{"compound": "Cs2HgSnSe2S2", "space_group": "C2/c", "method": "HSE06", "calculated energy band gap [eV]": 1.77}
{"compound": "CuTa2HS4", "space_group": "Pmma", "method": "HSE06+D3", "calculated energy band gap [eV]": 1.06}
{"compound": "BiMgLaO", "space_group": "P4/nmm", "method": "HSE06", "calculated energy band gap [eV]": 1.06}
{"compound": "Be7SiN6", "space_group": "Pmm2", "method": "DD-RSH-CAM", "calculated energy band gap [eV]": 4.97}
{"compound": "GeRuO4", "space_group": "Cmmm", "method": "r²SCAN", "calculated energy band gap [eV]": 0.41}
{"compound": "HfGe4S6", "space_group": "P-1", "method": "DD-RSH-CAM with spin-orbit coupling", "calculated energy band gap [eV]": 1.93}
{"compound": "K2Ti5O11", "space_group": "C2/m", "method": "r2SCAN+U", "calculated energy band gap [eV]": 3.55}
{"compound": "Sc3S4", "space_group": "Pm-3m", "method": "r²SCAN", "calculated energy band gap [eV]": 0.00}
{"compound": "Ga3Co3O8", "space_group": "R-3m", "method": "HSE06", "calculated energy band gap [eV]": 3.19}
{"compound": "ordered HgSe0.8S0.2", "space_group": "R3m", "method": "r2SCAN+rVV10", "calculated energy band gap [eV]": 0.00}
{"compound": "ZnBeSi2N4", "space_group": "Pc", "method": "HSE06", "calculated energy band gap [eV]": 5.81}
{"compound": "AlSb3O6", "space_group": "P21", "method": "HSE06", "calculated energy band gap [eV]": 3.57}
{"compound": "AlLi7Ge2P6", "space_group": "P1", "method": "r2SCANh", "calculated energy band gap [eV]": 1.25}
{"compound": "La2SnS5", "space_group": "Pbam", "method": "HSE06", "calculated energy band gap [eV]": 0.59}
{"compound": "6R-CaSi2", "space_group": "R-3m", "method": "r2SCAN+rVV10", "calculated energy band gap [eV]": 0.00, "measured": "band gap = 0 eV (6-layer polytype, metallic, no gap)"}
{"compound": "Zn9Cd3Tl8Te16", "space_group": "P2", "method": "HSE06", "calculated energy band gap [eV]": 1.93}
{"compound": "ordered Ge0.75Si0.25O2", "space_group": "P3_2", "method": "r²SCAN", "calculated energy band gap [eV]": 4.49}
{"compound": "InBiRbCl6", "space_group": "F-43m", "method": "r²SCAN", "calculated energy band gap [eV]": 0.00}
{"compound": "silver metasilicate (Ag2SiO3)", "space_group": "P2_1/c", "method": "r²SCAN", "calculated energy band gap [eV]": 0.83}
{"compound": "In3As2P", "space_group": "Imm2", "method": "HSE06", "calculated energy band gap [eV]": 0.72, "measured": "In3As2P (alloy, F-43m): band gap = 0.7 eV (0 K, transmission edge and photoluminescence)"}
{"compound": "gamma-cobalt metavanadate", "space_group": "P-1", "method": "r2SCAN+U", "calculated energy band gap [eV]": 1.90}
{"compound": "GeSi2As", "space_group": "R-3m", "method": "r2SCAN+D4", "calculated energy band gap [eV]": 0.34}
{"compound": "TiHgCu2Te4", "space_group": "P-42m", "method": "HSE06", "calculated energy band gap [eV]": 1.54}
{"compound": "AlHg4Tl2Br4Cl5", "space_group": "P1", "method": "HSEsol", "calculated energy band gap [eV]": 3.75}
{"compound": "MoHfN", "space_group": "P4/nmm", "method": "r²SCAN", "calculated energy band gap [eV]": 0.00}
{"compound": "LuPrTeO6", "space_group": "I4", "method": "r2SCAN0", "remark": "4f levels left out", "calculated energy band gap [eV]": 6.40}
{"compound": "GeNbOBr5", "space_group": "Cm", "method": "r²SCAN", "calculated energy band gap [eV]": 1.24}
{"compound": "IrRhSe3", "space_group": "R3c", "method": "HSE06", "calculated energy band gap [eV]": 0.58}
{"compound": "LuScPdB3C3Bi", "space_group": "R3", "method": "HSE06", "remark": "without spin-orbit coupling", "calculated energy band gap [eV]": 0.29}
{"compound": "Li3Ba2AgTe4", "space_group": "Pmc21", "method": "an optimally tuned hybrid with spin-orbit coupling", "calculated energy band gap [eV]": 2.73}
{"compound": "CsCl-type potassium iodide", "method": "G0W0 with spin-orbit coupling", "calculated energy band gap [eV]": 5.69, "measured": "KI (rocksalt, Fm-3m): band gap = 6.0 eV"}
{"compound": "Nd2Zr3O9", "space_group": "P-1", "method": "HSE06", "remark": "4f levels left out", "calculated energy band gap [eV]": 5.43}